rhombohedral Zn14Ru3La2 (#166) / r2SCAN / volume 16 A^3/atom
orthorhombic Pt4LaSi (#65) / r2SCAN / volume 18 A^3/atom
hexagonal AgLuF4 (#174) / r2SCAN / volume 12 A^3/atom
hexagonal In2BaSb2 (#194) / r2SCAN / volume 36 A^3/atom
tetragonal Cu4KSe3 (#123) / rev-vdW-DF2 / volume 19 A^3/atom
tetragonal PbI2 (plumbous iodide) (#136) / r2SCAN+rVV10 / volume 46 A^3/atom; vs experiment: PbI2 (R-3m): volume 41.84 Å³/atom (diffraction)
tetragonal CaPtC4N4 (#123) / r2SCAN / volume 17 A^3/atom
triclinic Fe2MnLiO4 (#2) / r2SCAN+U / volume 10 A^3/atom